| Compound | Symmetry | System | Theory | Remark | Result | expt. |
|---|---|---|---|---|---|---|
| AlB2-type yttrium diboride | P6/mmm, hexagonal | uniaxially strained by -1.5% along [11̄00] | GGA-PBEsol | without LO-TO splitting | highest zone-center phonon 648 cm⁻¹ | - |
| ZrTi₂N₃ | I4/mmm, tetragonal | uniaxially strained by -1.5% along [100] | GGA-PBE | - | density of states within about 0.2 eV of the Fermi level 0.369 states/eV per atom | - |
| ZrHfS4 | P-4m2 | - | HSE06@PBE | - | theoretical smallest direct gap 1.923 eV | - |
| HfPtSe₄ | P2/m, monoclinic | - | r²SCAN+D3(BJ) | - | hole mass (harmonic mean over directions) 0.381 m_e | - |
| BaPbSn₂O₆ | P4/mmm, tetragonal | - | GGA-PBEsol | - | electron effective mass 0.22 electron masses | - |
| Ni₄Sn₃Si | Pm, monoclinic | +1.5% isotropic strain within the (010) plane | MACE-MPA-0 (machine-learned potential) | - | energy relative to the unstrained cell 0.943 meV/atom; mean in-plane stress, positive in tension 0.583 GPa | - |
| 1T-tin(IV) selenide | - | +2% biaxial strain parallel to (0001), zero out-of-plane strain | DFT-LDA | - | energy relative to the unstrained cell 8.646 meV/atom; mean in-plane stress, positive in tension 2.676 GPa | - |
| vanadium mononitride | Fm3̄m, cubic | - | r²SCAN | - | bulk modulus 338 GPa | VN (B1, Fm-3m): bulk modulus 268 GPa (film on MgO substrate) |
| LiCaGaAs₂ | P3m1, trigonal | -3.6% biaxial strain parallel to (0001), zero out-of-plane strain | PBE+D3 | - | theoretical band gap 0.00 eV | - |
| PbSi₄CGe₄ | R3m, rhombohedral | - | r²SCAN | - | volume 21.0 Å³ per atom | - |
| Li₂CuFeO₃ | P4₂/mnm, tetragonal | - | PBE+U | - | largest spin moment on one atom 4.030 μB | - |
| B₃PAsSb | Cm, monoclinic | - | PBE+D3(BJ) | doubtful: it includes the strain energy of another functional's geometry | formation energy 0.00 eV per atom | - |
| ScSbSe₂Te | R3m, rhombohedral | - | PBE+D3(BJ) | without LO-TO splitting | highest zone-center phonon 254 cm⁻¹ | - |
| Al2ScInN4 | P2/m | - | GGA-PBEsol | - | volume 10.1 Å³ per atom | - |
| BiFe₂AlO₆ | R3, rhombohedral | +3.6% [11̄00]/[0001] shear strain | GGA-PBE | - | mean distance to the nearest neighbour 1.985 Å; shortest distance from Fe to its first shell of neighbours 1.940 Å; longest distance from Fe to its first shell of neighbours 2.278 Å | - |
| Mo3Ru3Ge2Si | P-6 | - | DFT-LDA | - | formation energy -0.12 eV per atom | - |
| K₂OsI₅Br | I4mm, tetragonal | - | GGA-PBEsol | - | magnetic moment 0.22 μB per atom | - |
| Li₂SrTa₂O₇ | I4/mmm, tetragonal | - | GGA-PBEsol | - | hole mass (harmonic mean over directions) 1.494 m_e | - |
| HfTiN₂ | P6̄m2, hexagonal | in the HfZrN₂ lattice | DFT-LDA | doubtful | mean Fermi velocity 3.539 10⁵ m/s | - |
| copper antimony diselenide | P3m1, trigonal | - | TPSS | doubtful: it includes the strain energy of another functional's geometry | formation energy 0.04 eV per atom | CuSbSe2 (Pnma): formation enthalpy -98.4 kJ/mol (at 298 K, by electromotive force measurements) |
| HfVN₂ | P4/mmm, tetragonal | - | r²SCAN | - | density of states within about 0.2 eV of the Fermi level 0.330 states/eV per atom; mean Fermi velocity 4.858 10⁵ m/s; spin polarisation near the Fermi level 42.63 %; largest spin moment on one atom 1.886 μB | - |
| Fe₂OS | R3m, rhombohedral | - | GGA-PBE | - | volume 11.7 Å³ per atom | - |
| InGa₃Se₄ | P3m1, trigonal | -1% isotropic strain within the (0001) plane | HSE06@PBE | - | theoretical band gap 1.47 eV | - |
| Sr₂ZnS₃ | Pnma, orthorhombic | -2.4% isotropic strain within the (001) plane | HSE06@PBE | - | theoretical band gap 3.55 eV | - |